Calculated properties

Compound; Space group; System; Functional; Result; lab value
In6Se7; P21/m; -1% uniaxial strain along [100]; GGA-PBE; "elastic strain energy 0.417 meV/atom; stress along the uniaxial loading direction (positive for tension) -0.483 GPa"; -
Ge2NiPt3Si2; Pm, monoclinic; (001) biaxial strain, ε_∥ = -4.5%, ε_⊥ = 0; GGA-PBE; "DOS within ~0.2 eV of E_F 0.288 states/eV per atom; elastic strain energy 78.84 meV/atom; average in-plane stress (tensile positive) -20.42 GPa"; -
Cl3NaTl; Fm-3m, cubic; -; rSCAN; hole effective mass (harmonic mean over directions) 0.600 m0; -
MoO6Re; P4212, tetragonal; under biaxial strain of -2% in the (100) plane; optB88-vdW; DOS within ~0.4 eV of E_F 0.152 states/eV per atom; -
Al3Ga5N8; Cm, monoclinic; under biaxial strain of -2.4% in the (001) plane; GGA-PBE; "hole effective mass (harmonic mean over directions) 0.593 m0; elastic strain energy 18.22 meV/atom; average in-plane stress (tensile positive) -11.01 GPa"; -
PtSiZn; F-43m, cubic; -; optB88-vdW; theoretical energy gap 0.0 eV; -
HgTe2Zn; R3m, rhombohedral; under biaxial strain of -1% in the (0001) plane; GGA-PBE; V/N 32 Å3/atom; -
B4N3P; Pmm2; -; GFN1-xTB (tight binding); lowest optical phonon frequency at Γ (imaginary shown as negative) -309.7 cm^-1; -
MoSe4Sn; P-6m2, hexagonal; -; optB88-vdW; K_0 40 GPa; -
Co3NiFe8; Pm-3m; -; GGA-PBE; net magnetic moment μ 2.3 μB/atom; -
NiAs-type PtSb; P63/mmc; +2% biaxial strain in the (11-20) plane; PET-OMAD-S (machine-learned potential); V/N 21 Å3/atom; unstrained PtSb (P63/mmc): volume 20.20 Å³/atom (diffraction)
AsBiCa4O; I4mm, tetragonal; -; GGA-PBE; theoretical energy gap 1.1 eV; -